rhombohedral CoZnOTe (R3m, #160) by SevenNet-l3i5 (machine-learned potential) → elastic constant C11 127.2 GPa, elastic constant C12 79.99 GPa, elastic constant C13 83.48 GPa, elastic constant C33 167.1 GPa, elastic constant C44 4.21 GPa
tetragonal NiAgIn$_{4}$ (I422, #97), biaxial ε$_{∥}$ = +1%, (001) plane by DFT (r2SCAN) → volume 20 Å³/atom
tetragonal ZrOSe (I$\bar{4}$m2, #119), at the lattice parameters of ZrOS by DFT-PBE → density of states within about 0.2 eV of the Fermi level 0.075 states/eV per atom
hexagonal ScFe$_{5}$ (P6/mmm, #191), external pressure of 4 GPa by DFT-PBE → volume 13 Å³/atom
tetragonal platinum(II) sulfide by DFT-PBEsol → energy of formation -0.5 eV/atom; vs observed: formation enthalpy -82.5 kJ/mol (298 K)
trigonal VCo$_{2}$ (P$\bar{3}$m1, #164) by MACE-MPA-0 (machine-learned potential) → energy of formation 0.1 eV/atom
orthorhombic NiCu$_{3}$Al$_{4}$ (Pmmm, #47), +2.4% uniaxial strain parallel to [100] by PET-OMat-S (machine-learned potential) → energy relative to the unstrained cell 0.471 meV/atom, uniaxial stress, positive in tension 0.470 GPa
rhombohedral ZrTi$_{3}$MoN$_{5}$ (R3m, #160) by PET-OMat-S (machine-learned potential) → volume 10 Å³/atom
SrTiO2Se (Pmm2), at 5 GPa by GLLB-SC → theoretical smallest direct gap 2.325 eV
tetragonal RbYTiO$_{4}$ (I4mm, #107) by BLYP (remark: doubtful) → hole mass (harmonic mean over directions) 4.410 m_e
trigonal Hf$_{2}$ZrS$_{6}$ (P$\bar{3}$m1, #164) by DFT-PBE → volume 20 Å³/atom
ferroelectric sodium nitrite, -1% uniaxial strain parallel to [010] by PBE+D3 → volume 14 Å³/atom; vs observed: unstrained NaNO2 (Imm2): volume 13.00 Å³/atom (30 K, diffraction)
SbVSe$_{4}$, freestanding sheet, uniaxially strained in-plane by -1.6%, normal to a shortest lattice vector by DFT-PBE (remark: doubtful) → spin polarisation near the Fermi level 41.38 %
RuFe2Pd (P4/mmm) by WC (remark: not the ground state) → net moment 1.7 μB/atom
trigonal ordered Sn$_{0.125}$Si$_{0.875}$C (P3m1, #156), -3% uniaxial strain parallel to [0001] by DFT-PBEsol (remark: without LO-TO splitting) → top optical phonon 977 cm-1
Cu2InAlO4 (P2/m) by WC → theoretical smallest direct gap 1.152 eV